DFT results

Cd3Zn3Se5Te (P3m1), -0.8% biaxial strain in the (0001) plane by M05-2X -> calculated band gap 3.77 eV
MnRhNiGa (Pmmm) by DFT-PBEsol -> net moment 1.11 μB per atom
HgAl2Te4 (No. 111) by SCAN0 -> volume 31.9 Å³ per atom
Ge4SeTe3 (No. 6) by DFT-PBEsol -> elastic Debye temperature 257.4 K
GeSiO4 (No. 5) by MACE-MPA-0 (machine-learned potential) -> energy of formation -2.37 eV per atom
KLaSiSe2S2 (No. 4) by DFT-PBEsol (remark: doubtful) -> mean electron mass 1.38 electron masses
K2HgSiTe4 (No. 125), P-42m atomic arrangement with 100% mixed pairs by SOGGA -> volume 31.4 Å³ per atom
Hf2WAl2Ga (C2/m) by DFT-PBEsol -> density of states within about 0.2 eV of the Fermi level 0.621 states/eV per atom
Mg2CuInS4 (No. 121) by MACE-MPA-0 (machine-learned potential) -> lowest optical phonon at the zone centre (negative if imaginary) 77.24 cm⁻¹
α-TeO2 (P41212), -2% uniaxial strain along [001] by DFT-HSE06 (remark: doubtful: two programs disagree under PBEsol) -> mean distance to the nearest neighbour 1.871 Å, shortest distance from O to its first shell of neighbours 1.871 Å
C28H18N2O2 (P21/c), at 1.5 GPa by r²SCAN+D3(BJ) -> volume 8.5 Å³ per atom [observed: C28H18N2O2 (P21/c) at ambient pressure: volume = 9.75 Å³/atom (296 K, diffraction)]
Si5Ge4Sn (No. 44), under 4 GPa by DFT-r2SCAN -> volume 21.4 Å³ per atom
Ba2CoAl (No. 160) by DFT-r2SCAN (remark: without LO-TO splitting) -> top optical phonon 275 cm⁻¹
FeCoPtAu5 (Pmm2) by PET-OMat-S (machine-learned potential) -> lowest optical phonon at the zone centre (negative if imaginary) 47.33 cm⁻¹
P4Te3 (No. 166) by DFT-PBEsol (remark: doubtful: it relaxed to a cell whose proportions differ from the given one's by over 8%; without LO-TO splitting) -> top optical phonon 313 cm⁻¹
CsZnCdBO3Cl2 (R3), at 0.5 GPa by HSE06+BSE -> binding energy of the lowest direct exciton 1.140 eV, energy of the lowest bright exciton 4.241 eV, refractive index at 589 nm with excitons 1.702
BaIn2O4 (No. 166), in the BaBi2O4 lattice by HSE06+D3 -> elastic constant C33 133.5 GPa, elastic constant C44 17.60 GPa, Poisson's ratio (Hill average) 0.200
WSe2 (P-6m2), at 2 GPa by HSE06+D3 -> change in volume -4.578 %
VNbTaO6 (No. 102) by SevenNet-l3i5 (machine-learned potential) (remark: not the ground state) -> volume 12.1 Å³ per atom
La2NP (No. 129), under 2 GPa by DFT-PBEsol -> density of states within about 0.2 eV of the Fermi level 0.172 states/eV per atom
C4H9PO4Se (Pc) by DFT (LDA) -> calculated band gap 3.44 eV
double perovskite Sr2CuTeO6 by MACE-MPA-0 (machine-learned potential) -> volume 13.1 Å³ per atom [observed: volume = 12.49 Å³/atom (diffraction)]
HfPoSe4 (No. 10) by r²SCAN+rVV10 -> mean distance from the Po site to its 6 nearest neighbours 2.848 Å
Ba4PtAu (C2/m) by DFT-PBEsol -> density of states within about 0.2 eV of the Fermi level 0.690 states/eV per atom